Calculations on Zn₃CdSe₂Te₂ in Pm, no. 6 with BLYP+D3 yield a calculated minimum vertical band gap of 0.749 eV.

With MACE-MPA-0 (machine-learned potential), we obtain for InCd₂SbO₂ in I4/mmm, no. 139 an average volume per atom of 18.8 Å^3/atom.

With PW91, we obtain for WO₂Se in P4/mmm, no. 123 (remark: doubtful: it includes the strain energy of another functional's geometry) a heat of formation of -1.42 eV per atom.

Calculations on AlEu₂Ge₃ in Pnma, no. 62 with PBE+U yield a heat of formation of -0.52 eV per atom.

With CHGNet 0.3.0 (machine-learned potential), we obtain for NiFeBa₄O₈ in Pc, no. 7 (+2.25% biaxial strain parallel to (001)) an average volume per atom of 18.1 Å^3/atom.

Calculations on 1H-AlCaSi (+1% biaxial strain parallel to (0001)) with PBE yield a lowest optical phonon frequency at Γ (imaginary shown as negative) of 107.1 cm-1.

With PET-OMat-S (machine-learned potential), we obtain for MoRu4 in P-6m2 (-2% biaxial strain in the (0001) plane) an energy difference ΔE with respect to the unstrained lattice of 20.61 meV per atom and an average in-plane normal stress (+ tensile, − compressive) of -12.37 GPa.

Calculations on Ti₂Si₃C₅ in P3m1, no. 156 (+0.5% [0001] uniaxial strain) with PBE (remark: doubtful) yield a direction-averaged hole mass mh (harmonic mean) of 0.874 m₀.

With PET-MAD-S 1.6 (machine-learned potential), we obtain for ScYN2 in P3m1 a K0 of 164 GPa.

With PBEsol, we obtain for AlInSc₂N₄ in Cmmm, no. 65 (-2% [100] uniaxial strain) a calculated band gap of 0.83 eV.

With WC, we obtain for a sheet of TaS2 a density of states within about 0.2 eV of the Fermi energy of 0.518 states/eV per atom.

Calculations on AlScLu₂O₆ in I4/m, no. 87 (under an applied pressure of 16 GPa) with r²SCAN yield an average volume per atom of 10.2 Å^3/atom.

With r²SCAN, we obtain for HfGeO₄ in P4̄m2, no. 115 (under an applied pressure of 8 GPa) (remark: doubtful) a direction-averaged hole mass mh (harmonic mean) of 1.574 m₀.

With PBE, we obtain for Pd₄Y₃ in R3̄, no. 148 (under an applied pressure of 1 GPa) a density of states within about 0.4 eV of the Fermi energy of 0.521 states/eV per atom.

With r²SCAN, we obtain for PdPt₃Ir₂Si₃ in Amm2, no. 38 (remark: doubtful: it includes the strain energy of another functional's geometry) a heat of formation of -0.50 eV per atom.

With PBE, we obtain for La3Fe4Al7 in Immm a magnetization M of 0.00 μB/atom.

With r²SCAN, we obtain for Sb2AlP2As in P3m1 (on the lattice of In2AlP2As) an average distance from each atom to its closest neighbor of 2.480 Å and an average Sb-site bond length (4 nearest neighbors) of 2.646 Å.

When NbLiO3 (R3c) is measured, the volume is 10.61 Å³/atom (293 K, diffraction). Calculations on NbLiO₃ in C2/m, no. 12 with SevenNet-0 (machine-learned potential) yield an average volume per atom of 12.6 Å^3/atom.

With LDA, we obtain for NbTaLi₂O₆ in R3, no. 146 (-1.6% biaxial strain parallel to (0001)) an average volume per atom of 10.0 Å^3/atom.

Calculations on Al₄CoTa in R3̄m, no. 166 with PET-OMat-S (machine-learned potential) yield a C11 of 77.36 GPa, a C12 of 110.9 GPa, a C13 of 110.1 GPa, a C33 of 165.1 GPa and a C44 of 102.5 GPa.

Calculations on Hg₂Sr₃ in P4/mbm, no. 127 with PBE yield an average volume per atom of 37.3 Å^3/atom.

Calculations on HfZr₂N₃ in P3̄m1, no. 164 (constrained to the Zr₂TiN₃ lattice) with MACE-MPA-0 (machine-learned potential) yield a C44 of 199.6 GPa, a Poisson's ratio (Voigt–Reuss–Hill average) of 0.313, a longitudinal wave velocity of the polycrystalline aggregate of 7.642 km/s, a transverse wave speed cT in a polycrystalline solid of 3.989 km/s and a Debye temperature ΘD from the average sound velocity of 591.1 K.

Calculations on Pb₂ZrBaSe₇ in Imma, no. 74 (under an applied pressure of 1.5 GPa) with PBEsol (remark: doubtful: the gap is so narrow that the bands may be crossed or inverted) yield a calculated band gap of 0.03 eV.

With optB88-vdW, we obtain for WNbS₄ in Cm, no. 8 (-1.5% [010] uniaxial strain) a density of states within about 0.2 eV of the Fermi energy of 0.507 states/eV per atom, an energy difference ΔE with respect to the unstrained lattice of 2.657 meV per atom and a uniaxial stress (tension positive) of -3.008 GPa.

With PBE, we obtain for Au₄Zr in Pnma, no. 62 an average volume per atom of 18.4 Å^3/atom.

With PET-OMat-S+D3(BJ) (machine-learned potential), we obtain for HfSiC₂ in P6₃mc, no. 186 a C44 of 20.93 GPa, a Poisson's ratio (Voigt–Reuss–Hill average) of 0.360, a longitudinal wave velocity of the polycrystalline aggregate of 5.676 km/s, a transverse wave speed cT in a polycrystalline solid of 2.655 km/s and a Debye temperature ΘD from the average sound velocity of 377.9 K.

With PET-OMAD-S (machine-learned potential), we obtain for Hg₆S₃Se₂Te in Cm, no. 8 (remark: without LO-TO splitting) a highest-frequency Γ mode without LO–TO splitting of 261 cm-1.

With PBEsol, we obtain for SnHfZn₂O₆ in R3, no. 146 (remark: doubtful: it includes the strain energy of another functional's geometry) a heat of formation of -2.17 eV per atom.

Experiment gives ZrGeO4 (I41/a) a volume of 10.41 Å³/atom (diffraction). Calculations on ZrGeO4 in P-4m2 with WC yield an average volume per atom of 10.7 Å^3/atom.

With PBEsol, we obtain for TiSi in Cmmm, no. 65 (+3% biaxial strain parallel to (010)) a lowest optical phonon frequency at Γ (imaginary shown as negative) of 185.2 cm-1.

With PBE, we obtain for HfSc₂BaO₆ in R32, no. 155 (constrained to the BaSc₂TiO₆ lattice) a calculated band gap of 2.79 eV.

Calculations on Pb₃S₂Se in P3̄m1, no. 164 with PET-OMat-S (machine-learned potential) yield a lowest optical phonon frequency at Γ (imaginary shown as negative) of 22.24 cm-1.